We ran r²SCAN+rVV10 on tetragonal Ge4S5 in I4/m, no. 87 and found that its formation energy is -0.19 eV per atom.

When hexagonal S2ScZr in P63/mmc, no. 194 is calculated with DFT (PBEsol), the formation energy is -1.78 eV per atom.

We ran HSE06 hybrid DFT on rhombohedral Al4As4MnSe in R3m, no. 160 and found that its formation energy is -0.68 eV per atom.

When Cs3MnBr5 in I4/mcm is calculated with r²SCAN+U+rVV10, the formation energy is -1.81 eV per atom.

When hexagonal CoErGe in P-62m, no. 189 is calculated with r2SCAN meta-GGA, the formation energy is -0.64 eV per atom.

When orthorhombic CuNa2Sb in Cmcm, no. 63 is calculated with r²SCAN+rVV10, the formation energy is -0.35 eV per atom.

When L12 PtAu3 in Pm-3m is calculated with r2SCAN meta-GGA, the formation energy is 0.03 eV per atom.

We ran r²SCAN+rVV10 on Ba2PrAsS2 in I4/mmm and found that its formation energy is -2.15 eV per atom.

When monoclinic BiIO6Se in P21/c, no. 14 is calculated with r²SCAN+rVV10, the formation energy is -0.86 eV per atom.

We ran r2SCAN meta-GGA on tetragonal AgGaSe4Zn2 in I-42m, no. 121 and found that its formation energy is -0.69 eV per atom.

When triclinic Al2P2PbS8Te2 in P1, no. 1 is calculated with r²SCAN+rVV10, the formation energy is -0.54 eV per atom.

When orthorhombic potassium silver trifluoride in Pnma, no. 62 is calculated with HSE06 hybrid DFT, the formation energy is -1.90 eV per atom.

When Zr2CO in I41/amd is calculated with r2SCAN meta-GGA, the formation energy is -1.93 eV per atom.

We ran r²SCAN0 on trigonal CsI2LuO12Pr2 in P-3, no. 147 and found that its formation energy is -1.96 eV per atom.

We ran r²SCAN+rVV10 on MgHgSn2P4 in I-42m and found that its formation energy is -0.19 eV per atom.

We ran r2SCAN meta-GGA on CuHgZnGaSeS3 in P1 and found that its formation energy is -0.62 eV per atom.

We ran r²SCAN+rVV10 on monoclinic nitrogen oxide trifluoride in Cc, no. 9 and found that its formation energy is -0.61 eV per atom.

When rhombohedral Br4Ca3CdTe2 in R3m, no. 160 is calculated with HSE06+D3, the formation energy is -1.79 eV per atom.

We ran r²SCAN+rVV10 on triclinic B2Be2F4H3N3 in P1, no. 1 and found that its formation energy is -2.02 eV per atom.

Experiment gives CoSb3 (Im-3) a formation enthalpy of -15 kcal/mol (298 K). When CoSb3 in Im-3 is calculated with r2SCAN meta-GGA, the formation energy is -0.14 eV per atom.

When tetragonal AgBa2O4Sc in P4/mmm, no. 123 is calculated with r2SCAN meta-GGA, the formation energy is -2.72 eV per atom.

We ran r2SCAN meta-GGA on hexagonal CuS7SnY3 in P63, no. 173 and found that its formation energy is -1.67 eV per atom.

We ran HSE06 hybrid DFT on monoclinic As4B2GeO13Si in P21, no. 4 and found that its formation energy is -1.79 eV per atom.

When Nb2In2N in P63/mmc is calculated with r2SCAN meta-GGA, the formation energy is -0.54 eV per atom.

When cubic Fe16Ga7Sc6 in Fm-3m, no. 225 is calculated with r2SCAN meta-GGA, the formation energy is -0.20 eV per atom.

When Ge2SbO6 in P42/mnm is calculated with r²SCAN+rVV10, the formation energy is -1.61 eV per atom.

We ran r2SCAN meta-GGA on triclinic Al2As6K2LiNa9 in P1, no. 1 and found that its formation energy is -0.62 eV per atom.

In the lab, AgGaTe2 (I-42d) shows a formation enthalpy of -140.2 kJ/mol. We ran r2SCAN meta-GGA on chalcopyrite silver gallium ditelluride and found that its formation energy is -0.34 eV per atom.

We ran r2SCAN meta-GGA on hexagonal LuO3Y in P63cm, no. 185 and found that its formation energy is -3.80 eV per atom.

We ran r2SCAN meta-GGA on orthorhombic O9Ta2Ti2 in Cmmm, no. 65 and found that its formation energy is -3.18 eV per atom.

We ran r2SCAN meta-GGA on cubic Au4Ga3 in I-43d, no. 220 and found that its formation energy is -0.10 eV per atom.

When PbTiO3 (P4mm) is measured, the formation enthalpy is -1191 kJ/mol (single crystal, 298 K, Knudsen effusion mass spectrometry with DSC heat capacities). When pre-perovskite lead titanium oxide in I4/m, no. 87 is calculated with r²SCANh, the formation energy is -2.55 eV per atom.